Calculated properties

rock-salt CaO (space group Fm-3m) by PBE0 → calculated band gap 6.45 eV; vs lab value: band gap 6.9 eV (direct, optical)
K2TaAsO6 (space group #225) by GGA-PBEsol → calculated band gap 1.94 eV
ordered Ga1.5Al0.5O3 (space group #8), (100) in-plane biaxial strain of +0.5% by PBE0@PBE → calculated band gap 4.85 eV; vs lab value: Ga1.5Al0.5O3 (alloy, monoclinic beta, C2/m): band gap 5.15 eV (film, XPS energy loss onset)
ordered W0.5Mo0.5O3 (space group #51) by HSE06@PBE → calculated band gap 1.77 eV
brownmillerite Sr2In2O5 by WC → calculated band gap 0.99 eV
ordered W0.5Mo0.5SSe (space group #6), (001) in-plane biaxial strain of +3% by PBE+D3(BJ) → calculated band gap 0.44 eV; vs lab value: W0.5Mo0.5SSe (alloy, P63/mmc): optical gap 1.74 eV (nanostructure, UV-Vis absorbance)
cubic SnTe by HSE → calculated band gap 0.20 eV; vs lab value: band gap 0.18 eV (rock salt)
ordered Mg0.5Cd0.5Se (space group #156) by r2SCAN0 → calculated band gap 3.35 eV
ReO3-type WO3, uniaxial strain ∥ [110]: -1.5% by GGA-PBE → calculated band gap 0.65 eV; vs lab value: unstrained WO3 (phase not stated): band gap 2.7 eV (indirect, approximate)
MoSi2-type Au2Al (space group #139), under an applied pressure of 16 GPa by r²SCAN → calculated band gap 0.00 eV; vs lab value: Au2Al (phase not stated) at ambient pressure: band gap 0 eV (metallic, no gap)
MnCoNi2 (space group #47) by r²SCAN (remark: not the ground state) → calculated band gap 0.00 eV
B6N5P (space group #155) by GLLB-SC → calculated band gap 3.40 eV
ordered Mg0.5Cd0.5Ga0.5Al1.5O4 (space group #160) by GGA-PBE → calculated band gap 3.20 eV
SmFe2Pb2 (space group #139) by GGA-PBEsol → calculated band gap 0.00 eV
Sn2SSe, sheet, -1.2% uniaxial strain along a shortest lattice vector by GGA-PBE → calculated band gap 0.87 eV
ScAlAs2 (space group #141) by r²SCAN → calculated band gap 0.00 eV
InAlPAs (space group Cc) by B3PW91 → calculated band gap 2.47 eV
CuGaSn2O6 (space group #25) by HSE03 → calculated band gap 0.00 eV
Ba2AlTaO6 (space group #225) by AM05 → calculated band gap 3.56 eV
perovskite-type RbNbO3 (space group Amm2) by GW (G0W0@PBE) → calculated band gap 3.50 eV
high quartz (SiO2), (11-20) in-plane biaxial strain of +1% by DFT-LDA → calculated band gap 5.44 eV; vs lab value: unstrained SiO2 (amorphous, fused silica): band gap 9.0 eV (298 K)
NbWS3Te (space group #25), uniaxial strain ∥ [001]: +0.8% by PBE+D3(BJ) → calculated band gap 0.00 eV
In6PtGe2O9 (space group Fm-3m) by HSE06@PBE → calculated band gap 2.26 eV
Bi2Sb4Se2Te7 (space group #8), (100) in-plane biaxial strain of -3% by PBE+D3(BJ) → calculated band gap 0.00 eV